DFT results

HSE06 gives neutral antisite I on the Pb sublattice (8-fold site) in Pb₄F₇I (#63) (cell size N_atoms = 24) (remark: doubtful: the cell's symmetry or starting geometry may have kept it from a lower structure) a calculated widest DOS gap near the Fermi level E_F of 2.070 eV, a calculated occupied-unoccupied gap of 1.290 eV, a cell spin magnetic moment of 3 μB and a largest single-site spin moment (m_max) of 1.613 μB.
PBEsol predicts that MnFe2Ni3 (C2/m) (remark: doubtful) has a polycrystalline longitudinal elastic wave velocity v_l of 6.285 km/s, a polycrystalline shear wave velocity of 3.276 km/s and a Debye characteristic temperature from elastic data of 496.0 K.
r2SCAN gives Sb substituting for Se (site 4 of 7) in Mo3VSe7Te (P3m1) (1 in 21) a density of electronic states g(E) within roughly 0.4 eV on either side of the Fermi level of 0.216 states/eV per atom, a spin polarization near E_F of -12.59 %, a cell spin magnetic moment of 3.542 μB and a largest single-site spin moment (m_max) of 1.213 μB.
r2SCAN gives a neutral Ta vacancy in indium tantalum oxide InTaO₄ (#65) (cell size N_atoms = 24) a cell spin magnetic moment of 5 μB and a largest single-site spin moment (m_max) of 0.851 μB.
r2SCAN gives the calcium tungsten oxide Ca₂WO₅ (#5) (remark: doubtful) a directional harmonic mean hole mass ⟨1/m_h*⟩⁻¹ of 2.430 m0.
vdW-DF-C09 predicts that a (10-10) film of intermetallic MgRh₂ (thickness of about 13 Å, with substitution of the outermost Mg by Cd) has a density of electronic states g(E) within roughly 0.2 eV on either side of the Fermi level of 0.919 states/eV per atom.
r2SCAN gives the (0 1 0) surface of strontium scandium oxide Sr₂Sc₂O₅ (#12) (t_film = 8.2 Å) an electron affinity (EA) of 1.03 eV.
LDA gives a (100) film of intermetallic YAu (thickness of about 11 Å, with substitution of the outermost Au by Co) a magnetic moment per atom of 0.11 Bohr magnetons per atom.
HSE06 predicts that monoclinic Cu2SiS3 (Cc) has a calculated electronic band gap of 2.48 eV. Measurements on it find a band gap of 2.56 eV (powder).
HSE06 gives a neutral Ti vacancy in a sheet of hafnium titanium tin sulfide HfTiSnS₆ (cell size N_atoms = 36) a calculated widest DOS gap near the Fermi level E_F of 1.497 eV and a calculated occupied-unoccupied gap of 1.497 eV.
r²SCAN+D3(BJ)-ATM predicts that a Ta atom occupying a Lu lattice site in Lu₂Si₂O₇ (#12) (25% Ta-doped) has a calculated widest DOS gap near the Fermi level E_F of 3.981 eV and a calculated occupied-unoccupied gap of 0.592 eV. Experiment gives undoped Lu2Si2O7 (C2/m) an optical gap of 7.15 eV (10 K, exciton peak in synchrotron VUV luminescence excitation).
TM predicts that Zr₃Ni₄Sb₂As₂ (#42) has a calculated widest DOS gap near the Fermi level E_F of 0.505 eV and a calculated occupied-unoccupied gap of 0.505 eV.
r2SCAN gives a vanadium atom occupying a Cr lattice site in scheelite-type SrCrO₄ (substituted fraction x = 1/4) a cell spin magnetic moment of 1 μB and a largest single-site spin moment (m_max) of 0.214 μB.
vdW-DF predicts that a neutral Pt vacancy in LaPtSbO6 (P312) (54-atom cell, from the pure elements) (remark: doubtful: it includes the strain energy of another functional's geometry) has an E_form of 5.81 eV.
HISS predicts that a neutral Pt vacancy (site 4 of 5) in yttrium platinum phosphide Y₂Pt₈P (#8) (cell size N_atoms = 33) has a density of electronic states g(E) within roughly 0.4 eV on either side of the Fermi level of 0.338 states/eV per atom.
PET-MAD-S 1.6 (machine-learned potential) gives ordered SnS₀.₂Te₀.₈ (#166) an isotropic shear modulus μ (Hill approximation) of 21.36 GPa, a Hill Young's modulus E_H of 54.47 GPa, a second-order elastic constant C11 of 67.56 GPa, a second-order elastic constant C12 of 23.23 GPa, a second-order elastic constant C13 of 31.19 GPa and a second-order elastic constant C33 of 56.68 GPa.